First-principles data

1. Fe6PtNi in P4/mmm: EAM (force field) (remark: doubtful: it relaxed to a cell whose proportions differ from the given one's by over 8%) lowest optical phonon frequency at Γ (imaginary shown as negative) 99.93 1/cm
2. FeAu7 in I4/mmm, +1% uniaxial strain along [110]: GGA-PBEsol atomic volume 16.6 A^3/atom
3. GeTiO₄ in Cmmm: GGA-PBE lowest optical phonon frequency at Γ (imaginary shown as negative) 66.51 1/cm
4. AlNbO₄ in P2₁/c, at 3 GPa: GGA-PBEsol calculated minimum direct band gap 2.252 eV
5. Si₅Ge₃ in P4̄3m: PET-OMAD-S (machine-learned potential) atomic volume 20.9 A^3/atom
6. RuCoSi₂ in P4/mmm: MACE-MPA-0 (machine-learned potential) atomic volume 11.6 A^3/atom
7. PbSnCTe in R3m, uniaxial [112̄0] strain of +3%: rev-vdW-DF2 average strain perpendicular to the loading direction -1.123 %
8. OsIrS₄ in P2/m, at 1.5 GPa: rVV10 longest Os bond length in the first coordination shell 2.400 Å, volume strain ε_V -2.338 %
9. BaPbTi₂O₆ in Amm2: PBEsol+U effective mass of electrons 0.80 m₀
10. TaNbCN in Cm, uniaxial [100] strain of +2.4%: PET-MAD-S 1.6 (machine-learned potential) energy relative to the unstrained structure 7.208 meV/atom, uniaxial stress (tension positive) 8.717 GPa
11. Mg₂YVO₆ in Cc: GGA-PBE D_calc 3.715 g/cm3, average nearest-neighbour interatomic distance 1.913 Å, unit-cell parameter a 11.20 Å, lattice parameter b 8.244 Å, unit-cell edge length c 5.914 Å, β (conventional cell) 111.3 deg
12. wurtzite CdTe, +1.6% equibiaxial strain in (0001): WC calculated minimum direct band gap 0.658 eV [lab value: CdTe (P63mc): band gap = 1.47 eV (film, UV-Vis absorption)]